Simulation summary

compound & symmetry & system & functional & remark & result & experiment \\
\hline
ordered Ge$_{0.7}$Si$_{0.3}$ & #160 & - & SevenNet-l3i5 (machine-learned potential) & without LO-TO splitting & highest-frequency Γ mode without LO–TO splitting 417 cm⁻¹ & - \\
Pb2SnTiO6 & Pmm2 & - & PW91 & - & atomic volume 13.8 Å³/atom & - \\
germanium monosulfide & - & ultrathin sheet, biaxially strained in plane by +0.75% & HSE06@PBE & - & electron affinity χ 3.07 eV & - \\
HfGeSiN$_4$ & #6 & - & GGA-PBE & - & calculated bandgap energy 2.00 eV & - \\
TaV4WC6 & P-6 & - & GGA-PBE & - & calculated bandgap energy 0.00 eV & - \\
HfNbTi$_2$O$_8$ & #35 & +4.5% shear, axes [100] and [001] & HSE & - & maximum site-projected spin moment 0.548 μB & - \\
Ga$_2$AlP$_3$ & #164 & - & GGA-PBE & - & atomic volume 16.9 Å³/atom & - \\
BN & P63/mmc & -1% biaxial strain in the (0001) plane & HSE06@PBE & - & calculated E$_g$^dir 5.004 eV & BN (hexagonal (h-BN), P63/mmc): smallest direct gap 6.4 eV (film, 300 K, photocurrent spectroscopy) \\